DFT results

[DFT-PBE] As2BeSn(11-20) surface (R3m), thickness t = 8.0 Å: E_vac − E_VBM = 4.90 eV
[DFT-PBE] GeN4Si2(100) surface (P21/m), thickness t = 13.5 Å: calculated direct band gap = 1.620 eV
[optB88-vdW] MoTe4W (Pmn21), free-standing 2D crystal, 3-layer-thick film: density of states within about 0.2 eV of the Fermi energy = 0.249 states/eV per atom
[DFT-PBEsol] PdPt2Co3O6 (C2/m): volume = 10.1 Å³/atom
[DFT-PBE] C5Si3 (P-43m) (remark: doubtful: it includes the strain energy of another functional's geometry): formation energy from the elements = 0.15 eV/atom
[DFT-PBE] CGeSi2(11-20) surface (P3m1), thickness t = 3.5 Å: calculated direct band gap = 0.652 eV
[DFT-PBEsol] As9Ba7Ga4 (Pmmn): density of states within about 0.4 eV of the Fermi energy = 0.086 states/eV per atom
[PET-MAD-S 1.6+D3(BJ) (machine-learned potential)] GeN6Si2Zn3 (P31m): G_H = 100.6 GPa, VRH Young's modulus = 254.6 GPa, elastic constant C11 = 326.3 GPa, elastic constant C12 = 122.5 GPa, elastic constant C13 = 85.29 GPa, elastic constant C33 = 395.4 GPa
[PET-OMat-S (machine-learned potential)] anti-Th3P4-type La4Sb3, neutral point defect La_i, supercell of 28 atoms, under lanthanum-rich conditions: defect formation energy = 2.27 eV
[DFT-PBE] Zn4Se3S (P-43m): formation energy from the elements = -0.76 eV/atom
[HSE03] MgO4Zn3(11-20) surface (P3m1), thickness t = 8.1 Å: conduction band minimum below the vacuum level = 3.75 eV
[DFT-PBE] AlAsB2P2 (P3m1) (remark: without LO-TO splitting): highest-frequency Γ mode without LO–TO splitting = 709 cm^-1
[DFT-PBE] Na4ZrCO6 (C2), (100) surface, 9.3 Å film: surface energy = 0.46 J m⁻²
[r²SCAN0] NaCl-type strontium monotelluride: calculated band gap E_g = 3.34 eV; vs experiment: smallest direct gap 3.6 eV (optical spectroscopy)
[PET-OMAD-S (machine-learned potential)] IrSeTe (R3), point defect P_Te (site 2 of 2), 1 out of 8: substitution energy E_sub = -0.70 eV
[SevenNet-0+D3(BJ) (machine-learned potential)] CdZn4S5 (Cm), neutral S vacancy (site 1 of 5), 30-atom cell, from the pure elements: defect formation energy = 2.36 eV
[DFT-PBE] CuZn3(0001) surface (P63/mmc), thickness t = 6.4 Å: surface energy = 0.84 J m⁻²
[optB88-vdW] GeSi (C2/m): calculated width of the largest electronic gap close to E_F = 0.514 eV, calculated E_gap (HOMO-LUMO) = 0.514 eV; vs experiment: Si0.5Ge0.5 (alloy, amorphous): optical gap 1.43 eV (film, hydrogenated a-Si,Ge:H, about 50 at.% Ge, magnetron sputtered, Tauc plot)
[DFT (LDA)] GeSi9 (R3m): calculated width of the largest electronic gap close to E_F = 0.481 eV, calculated E_gap (HOMO-LUMO) = 0.481 eV
[DFT-PBE] MoSi8W3(010) surface (Immm), thickness t = 11.8 Å: surface energy = 2.46 J m⁻²
[DFT-PBEsol] lithium metagallate (P41212): formation energy from the elements = -2.09 eV/atom
[AM05] Al6GaN8Sc (F-43m) (remark: doubtful: it includes the strain energy of another functional's geometry): mixing energy relative to GaAl3N4 and ScAl3N4 in the P-43m structure = 4.833 meV/atom
[DFT-r2SCAN] Ni2Si (Fm-3m), neutral Ni vacancy, 24-atom cell, Ni-rich: defect formation energy = 1.60 eV
[DFT (LDA)] SSeSn (P21/m), free-standing 2D crystal, number of layers: 1 (remark: doubtful: it includes the strain energy of another functional's geometry): formation energy from the elements = -0.39 eV/atom